Calculated properties

CaMgTi₂O₆ (I4̄2m) by PBE => computed energy gap 2.39 eV
WTe₂, sheet, in-plane εxx = εyy = +1% by PBE (remark: without LO-TO splitting) => highest Γ-point phonon frequency 238 1/cm
Zr2CN (P3m1) by PBEsol => near-Fermi-level density of states (DOS, window half-width ≈ 0.4 eV) 0.252 states/eV per atom
FeCo₂Pt₂ (I4/mmm) by MACE-MPA-0 (machine-learned potential) => volume per atom 13.2 Å³/atom
ordered PbSe₀.₅Te₀.₅ (P4/mmm) by TPSS (remark: doubtful: it includes the strain energy of another functional's geometry) => enthalpy of formation -0.46 eV per atom
wurtzite GaSb (P63mc) by CHGNet 0.3.0 (machine-learned potential) => bulk modulus K 26 GPa; vs measured: GaSb (F-43m): bulk modulus = 57.4 GPa (single crystal, 302 K, from single-crystal elastic constants)
CdZnS2 (P3m1), -3.6% uniaxial strain along [0001] by LDA => volume per atom 21.3 Å³/atom
ordered Mg₀.₇₅Zn₀.₂₅O (P4/mmm) by PBE => transverse elastic wave velocity in the polycrystal 4.877 km s⁻¹, ΘD (elastic) 752.9 K
K₂CoI₄ (P2₁/m), (001) in-plane biaxial strain of +0.8% by PBEsol (remark: doubtful) => conduction-band effective mass 2.39 m_0
ordered Sn₀.₂₅Ge₀.₇₅Se (Pm) by r2SCAN (remark: doubtful: so small a gap may close between the k-points) => computed energy gap 0.05 eV
LiMn₆In₃Sb₃ (P6̄m2) by PBE (remark: doubtful: it includes the strain energy of another functional's geometry) => enthalpy of formation 0.07 eV per atom
Bi5SbSeTe8, sheet, +2% biaxial strain in its plane by HSE06@PBE => E_vac − E_VBM 5.63 eV
14H-SiC, (101̄0) in-plane biaxial strain of -1.5% by HSE06@PBE => computed lowest direct bandgap 3.924 eV; vs measured: unstrained SiC (3C, F-43m): smallest direct gap = 6.0 eV (298 K)
Gd3FeO6 (Cmc21) by PBE+U => net magnetic moment μ 0.20 μB/atom
Ge₂BiSb₃Te₈, sheet, in-plane εxx = εyy = +0.75% by PW91 (remark: doubtful) => E_vac − E_VBM 4.65 eV
ordered MoSe₁.₅Te₀.₅ (P3m1), (0001) in-plane biaxial strain of -1.2% by PBE+D3(BJ) => a 3.291 Å, unit cell dimension c 13.03 Å, theoretical density 7.559 g/cm^3, avg. NN distance rNN 2.555 Å, shortest Te–X distance (X in the first shell) 2.699 Å, maximum first-shell bond length around tellurium 2.699 Å
Ti4VCN4 (R3m) by PET-OMat-S (machine-learned potential) => volume per atom 9.5 Å³/atom
GaAl₂N₃ (P3m1), (0001) in-plane biaxial strain of +2% by PBE0@PBE => computed lowest direct bandgap 4.583 eV; vs measured: GaAl2N3 (alloy, P63mc): band gap = 4.87 eV (film, optical transmittance and reflectance)
ZnGeSi₂O₇ (C2) by PBEsol => theoretical density 4.472 g/cm^3, avg. NN distance rNN 1.681 Å, a 6.435 Å, lattice parameter b 7.958 Å, unit cell dimension c 4.586 Å, β (conventional cell) 104.5 degrees
GaPO4 (Pnma), on the lattice of InPO4 by PBEsol => conduction-band effective mass 0.40 m_0
ordered Ta₀.₂Nb₀.₈N (C2/m), at 15 GPa by r2SCAN => a 10.27 Å, lattice parameter b 3.024 Å, unit cell dimension c 7.634 Å, theoretical density 9.977 g/cm^3, avg. NN distance rNN 2.137 Å, shortest Nb–X distance (X in the first shell) 2.150 Å
In₃BP₄ (R3m) by PET-OMAD-S (machine-learned potential) => lowest q = 0 optical phonon frequency ν_opt (minus sign if imaginary) 41.98 1/cm
Hf₂TiVO₈ (Pm) by PBEsol => a 6.176 Å, lattice parameter b 3.841 Å, unit cell dimension c 9.240 Å, theoretical density 4.426 g/cm^3, avg. NN distance rNN 1.867 Å, β (conventional cell) 92.17 degrees
ZrGeSi₂O₈ (C2) by LDA (remark: doubtful: it includes the strain energy of another functional's geometry) => enthalpy of formation -2.80 eV per atom